Simulation summary

Crystal	Symmetry	System	Theory	Remark	Result	experiment
K2ZrTaO6	#225	+2.25% biaxial strain parallel to (001)	r2SCAN	-	density of states within about 0.2 eV of the Fermi energy 0.546 states/eV per atom; elastic strain energy 16.52 meV atom⁻¹; direction-averaged in-plane stress σip (positive for tension) 8.103 GPa	-
Ti2Ag2ZnF14	#12	-	PBEsol	-	mean atomic volume 13 A^3/atom	-
La4PtNi2Pd	#25	-	HSE06	-	formation enthalpy -0.7 eV/atom	-
CB4Cl6O	#160	-	rVV10	-	formation enthalpy -0.8 eV/atom	-
Hf6GaAs2	P3	-	MACE-MPA-0 (machine-learned potential)	-	mean atomic volume 19 A^3/atom	-
MgSn2Cl6	#12	-	rev-vdW-DF2	-	CBM effective mass 0.62 m_0	-
N	#20	-	r2SCAN+D4	-	optical transition energy (median) 12.20 eV	-
Fe2NiB	#82	-0.5% [001] uniaxial strain	PBEsol	-	theoretical E_gap 0.0 eV	-
Sr3Ta2ZrO9	P-3m1	-	rev-vdW-DF2	-	mean atomic volume 14 A^3/atom	-
double perovskite Ba2YSbO6	-	-	GW (G0W0 from r2SCAN)	-	theoretical E_gap 6.2 eV	-
ZrSc2Pt3Hg3	Amm2	-	vdW-DF3-opt1	-	density of states within about 0.2 eV of the Fermi energy 0.749 states/eV per atom	-
Li3Bi	#194	-	mBEEF	-	theoretical lowest direct bandgap 1.105 eV	-
V3B4	#71	P = 4 GPa	r2SCAN-L	-	density of states within about 0.2 eV of the Fermi energy 0.409 states/eV per atom	-
Al8PAs3Sb4	#5	-	PBEsol	doubtful	CBM effective mass 0.32 m_0	-
ScInAl2N4	#156	-3% [0001] uniaxial strain	PBEsol	-	mean atomic volume 12 A^3/atom	-
NiAs-type IrSn	#194	-	r2SCAN	-	C13 135.4 GPa; C33 310.2 GPa; C44 106.1 GPa; Poisson's ratio (Voigt–Reuss–Hill average) 0.339; polycrystalline P-wave velocity 4.383 km s⁻¹; transverse wave speed cT in a polycrystalline solid 2.163 km s⁻¹	-
Cu2HgGeSe3Te	Cm	-	HSE06	doubtful: it includes the strain energy of another functional's geometry	formation enthalpy -0.3 eV/atom	-
V6Cr2Mo3In	Immm	at 12 GPa	PBEsol	-	density of states within about 0.4 eV of the Fermi energy 0.770 states/eV per atom	-
ZrAuSn	P-6m2	-	PBEsol	-	formation enthalpy -0.5 eV/atom	-
VNbO4	#11	-	PET-OMat-S (machine-learned potential)	without LO-TO splitting	top zone-centre optical mode 890 cm⁻¹	-
HfZr3O8	#1	+0.75% biaxial strain parallel to (001)	r2SCAN	doubtful	CBM effective mass 1.93 m_0	-
PO2	#141	-	PET-OMAD-S (machine-learned potential)	-	mean atomic volume 10 A^3/atom	-
Ba2NiO2F2	#139	-	SevenNet-l3i5 (machine-learned potential)	-	shear modulus (VRH average) 35.54 GPa; Hill-averaged Young's modulus 92.03 GPa; C11 119.5 GPa; C12 64.71 GPa; C13 44.03 GPa; C33 128.7 GPa	-
U2Nb	#191	-	LDA+SOC	-	formation enthalpy 0.0 eV/atom	-
1T-TiTe2	P-3m1	-1% uniaxial strain along [11-20]	vdW-DF2	-	density of states within about 0.2 eV of the Fermi energy 0.546 states/eV per atom; average Fermi velocity 2.541 10⁵ m/s; elastic strain energy 0.637 meV atom⁻¹; longitudinal stress in uniaxial tension (+) or compression (−) -0.680 GPa	-
Zn5MnPt6	#71	-	r2SCAN	not the ground state	theoretical E_gap 0.0 eV	-
CuO2F	#20	-1% biaxial strain parallel to (001)	r2SCAN+D3(BJ)	-	mean atomic volume 10 A^3/atom	-
Ag2CdSiS2Se2	C2	-	HSE06	-	mean atomic volume 24 A^3/atom	-
Cu2HfTe3	C2/m	-2.4% uniaxial strain along [100]	r2SCAN	-	mean atomic volume 25 A^3/atom	unstrained Cu2HfTe3 (C2/m): volume 24.42 Å³/atom (diffraction)
Ca3SnGe5P6	#8	-	PBEsol	-	formation enthalpy -0.5 eV/atom	-
La4CoPdN4	Cmmm	-	LDA	-	density of states within about 0.2 eV of the Fermi energy 0.482 states/eV per atom; spin polarisation near the Fermi level -68.37 %; largest on-site spin moment 1.181 Bohr magnetons	-
W6IrRh	#200	-	AM05	-	mean atomic volume 15 A^3/atom	-